Formula, Symmetry, Case, Functional, Remark, Result, experiment
HfSnO4, "Pmn2_1, #31", -, r²SCAN, without LO-TO splitting, highest Γ-point phonon frequency 693 cm⁻¹, -
Rb2LiInF6, Fm-3m, -, HSE12, -, "calculated direct gap E_g,dir 8.454 eV", -
Lu8Si5C, "I-4, #82", in the unit cell of Sc8Si5C, optB88-vdW, -, electronic density of states near the Fermi level (within about 0.4 eV) 0.382 states/eV per atom, -
Ti4AlBi, "C2/m, #12", -, r²SCAN, -, electronic density of states near the Fermi level (within about 0.4 eV) 0.817 states/eV per atom; ω_max(Γ) of the simulation cell 308.5 cm⁻¹, -
Ba2LuAsO6, "Fm-3m, #225", -, MACE-MPA-0 (machine-learned potential), -, volume 13.8 Å³ per atom, -
AuBiS2, "R-3m, #166", -0.75% biaxial strain parallel to (0001), HSE06, -, min. optical phonon freq. at Γ (imag. as negative) 37.93 cm⁻¹, -
La2AlCd, "P4/mmm, #123", -, HSE06, -, volume 29.1 Å³ per atom, -
VWS4, Amm2, -, r2SCAN+D3(BJ), -, electronic density of states near the Fermi level (within about 0.2 eV) 0.169 states/eV per atom; electron spin polarization in an energy window around E_F -70.13 %; largest local spin magnetic moment μ_spin 0.936 Bohr magnetons, -
HfTaW4C4, "P2/m, #10", -, r²SCAN, -, enthalpy of formation -0.36 eV/atom, -
HgGaBr4, P-1, at 1.5 GPa, B1WC, -, "calculated direct gap E_g,dir 3.489 eV", -
Ba3CaTe4, Cmmm, -, PET-OMAD-S (machine-learned potential), -, modulus of rigidity (Hill average) 18.12 GPa; Hill-averaged Young's modulus 45.67 GPa; Poisson's ratio (Hill) 0.261; aggregate compressional wave velocity V_P 3.315 km/s; transverse sound velocity v_t of the polycrystalline aggregate 1.887 km/s; Debye temperature (elastic) 183.7 K, -
PtPdAgMg, "Pmmm, #47", -, PBEsol, -, electronic density of states near the Fermi level (within about 0.2 eV) 0.402 states/eV per atom; average v_F 6.555 10⁵ m/s; modulus of rigidity (Hill average) 59.70 GPa; Hill-averaged Young's modulus 158.2 GPa; Drude plasma energy ħω_p averaged over directions 6.280 eV; ρ × λ (directional average) 10.23 10⁻¹⁶ Ω m², -
Cd2Mg4S3Se3, "P3m1, #156", -, PBEsol, -, C13 37.19 GPa; C33 82.32 GPa; C44 13.96 GPa; Poisson's ratio (Hill) 0.361; aggregate compressional wave velocity V_P 4.526 km/s; transverse sound velocity v_t of the polycrystalline aggregate 2.110 km/s, -
Mg3ZnGa2Al3, "P-62m, #189", -, SevenNet-0 (machine-learned potential), -, enthalpy of formation -0.10 eV/atom, -
AgAuCl4 (silver tetrachloroaurate), "C2/c, #15", "biaxially strained by +2% in the (001) plane, cell otherwise fixed", HSE06+D3(BJ), -, min. optical phonon freq. at Γ (imag. as negative) 25.25 cm⁻¹, -
Cs2MgC2O6, R-3m, -, PBEsol, doubtful: it relaxed to a cell whose proportions differ from the given one's by over 8%, electron band mass 0.80 m0, -
AlBP2, "Pmn2_1, #31", -, PBEsol, -, volume 15.5 Å³ per atom, -
FePdCu2, "P4mm, #99", uniaxial strain ∥ [100]: +2%, MGGAC, -, calculated E_g 0.00 eV, -
Ga2Al2P3N, "R3m, #160", -, HSE06, -, "calculated direct gap E_g,dir 1.039 eV", -
Sc4La3BiO12, "P1, #1", +2% biaxial strain parallel to (001), r²SCAN, -, "calculated direct gap E_g,dir 3.923 eV", -
RhNiCuSn, "F-43m, #216", -, HSE06, -, min. optical phonon freq. at Γ (imag. as negative) 155.7 cm⁻¹, -
CuCo2Al3, P4/mmm, -, MS2, -, electronic density of states near the Fermi level (within about 0.2 eV) 0.356 states/eV per atom, -
Ca3WO6, P21/c, +0.75% shear strain between [100] and [010], HSE06, -, calculated E_g 4.70 eV, "unstrained Ca3WO6 (P21/c): band gap 3.6 eV (powder, diffuse reflectance)"
HgPb2Cl4, "C2/m, #12", in the unit cell of HgPb2Br4, PBEsol, -, min. optical phonon freq. at Γ (imag. as negative) 10.20 cm⁻¹, -
BaMgAu2Zn, F222, -, r²SCAN, -, electronic density of states near the Fermi level (within about 0.4 eV) 0.433 states/eV per atom, -
CuF3, C2/m, -, LDA, -, magnetization M 0.50 Bohr magnetons per atom, -
WRuCu2, "I4/mmm, #139", -, LDA, -, enthalpy of formation 0.26 eV/atom, -
Hf3Se2, "I4/mmm, #139", uniaxial strain ∥ [110]: +1.5%, r²SCAN, -, calculated E_g 0.00 eV, -
Zn2TeS, P1, -, r2SCAN+rVV10, doubtful: it includes the strain energy of another functional's geometry, energy relative to the composition-weighted average of ZnTe and ZnS in their R-3m forms 21.2 meV per atom, -
SnSi2Ge3, "Cm, #8", "biaxially strained by +2% in the (001) plane, cell otherwise fixed", PET-OMAD-S (machine-learned potential), -, min. optical phonon freq. at Γ (imag. as negative) 66.94 cm⁻¹, -
Ni2CuAl, "Pmmm, #47", -, r²SCAN, -, volume 11.3 Å³ per atom, -
BaTiN2, "I-42d, #122", P = 20 GPa, DD-r2SCANH, -, "calculated direct gap E_g,dir 3.102 eV", -